DFT results

| formula | symmetry | measured | method | remark | volume [Å³ per atom] |
|---|---|---|---|---|---|
| triclinic YCuMoWO8 | P1 | - | vdW-DF | - | 13.5 |
| Ga2AlN2P | Imm2 | - | PET-MAD-S 1.6 (machine-learned potential) | - | 13.7 |
| cubic cesium hexabromostannate(IV) | - | - | MACE-MPA-0+D3(BJ) (machine-learned potential) | - | 35.9 |
| tetragonal RhPdZnGa | P4mm | - | r²SCAN | - | 13.7 |
| monoclinic Ca2Hg2Zn3S7 | Cm | - | r²SCAN | - | 24.2 |
| orthorhombic GaTaO4 (gallium orthotantalate) | Pnc2 | - | GGA-PBEsol | - | 10.6 |
| tetragonal Co4Cu | I4/m | - | r²SCAN | - | 10.9 |
| Mn2FeCo | Cm | - | GGA-PBEsol | - | 10.0 |
| AlGa5P4As2 | Cm | - | r²SCAN | - | 21.1 |
| cubic Pt3In8Ga | Pm-3m | - | MACE-MPA-0 (machine-learned potential) | - | 23.1 |
| tetragonal CeRh2B2C | I4/mmm | volume = 12.52 Å³/atom (diffraction) | r²SCAN | - | 12.5 |
| orthorhombic Sn2PbTeO4Br2 | Amm2 | - | r²SCAN | - | 19.9 |
| hexagonal Co4PtNi | P6/mmm | - | EAM (force field) | - | 11.5 |
| Ru3Pt2NiAl2 | P4/mmm | - | r²SCAN | - | 13.5 |
| monoclinic Mg3ZnAg2F10 | Cm | - | r²SCAN | - | 12.5 |
| rhombohedral In2GaAlO6 | R-3 | - | r²SCAN | - | 10.5 |
| Zr3Sn | Pmmn | Zr3Sn (Pm-3n): volume = 22.31 Å³/atom (diffraction) | r²SCAN | - | 22.4 |
| monoclinic SrAl | C2/m | - | r2SCAN+D4 | - | 36.8 |
| monoclinic ordered Sn0.5Si0.4Ge0.1 | Cm | - | GFN1-xTB (tight binding) | - | 27.2 |
| orthorhombic MoPt | Pmma | - | r²SCAN | - | 15.2 |
| trigonal CaSnSeO6 | P312 | - | GGA-PBEsol | - | 12.7 |
| Cd2GeSe4 | I-42m | - | r²SCAN | - | 28.7 |
| triclinic SnSi4CGe4 | P1 | - | PET-MAD-S 1.6 (machine-learned potential) | - | 19.7 |
| orthorhombic BaZnInGa2 | Imm2 | - | r²SCAN | - | 23.8 |
| TaNbCl6Br2 | C2 | - | HSE06+D3 | - | 27.1 |
| Zr5SSe9 | Cm | - | r2SCAN+D3(BJ) | - | 25.3 |
| orthorhombic La2GdAl3F18 | Immm | - | GGA-PBEsol | - | 17.1 |
| LaRhGe | I41md | - | PET-OMAD-S (machine-learned potential) | doubtful: it relaxed to a cell whose proportions differ from the given one's by over 8% | 21.8 |
| tetragonal BeAg2SnSe4 | I-42m | - | r²SCAN | - | 24.5 |
| Sc6Sb5Te | C2/m | - | r²SCAN | - | 25.4 |
| Ni2Fe2Pd3 | Cm | - | EAM (force field) | - | 13.0 |
| FrRbCu2Te2 | Cm | - | r2SCAN+rVV10 | - | 33.7 |